{"compound": "Mg5CaAs4", "space_group": "P-3m1", "method": "MACE-MPA-0 (machine-learned potential)", "V/N [Å³/atom]": 22.8}
{"compound": "GaAl2N3", "space_group": "Immm", "system": "+1.5% biaxial strain in the (010) plane, other dimensions held", "experimental value": "GaAl2N3 (alloy, P63mc): band gap 4.87 eV (film, optical transmittance and reflectance)", "method": "GW (G0W0 from r²SCAN)", "calculated direct band gap [eV]": 4.139}
{"compound": "1T-platinum diselenide", "space_group": "P-3m1", "system": "+0.5% uniaxial strain parallel to [11-20]", "method": "rVV10", "lowest zone-center optical phonon frequency (negative if imaginary) [1/cm]": 149.7}
{"compound": "Zn3PdIr2", "space_group": "Cmmm", "method": "DFT (PBEsol)", "electronic DOS in a window of about ±0.2 eV centered on the Fermi energy [states/eV per atom]": 0.460}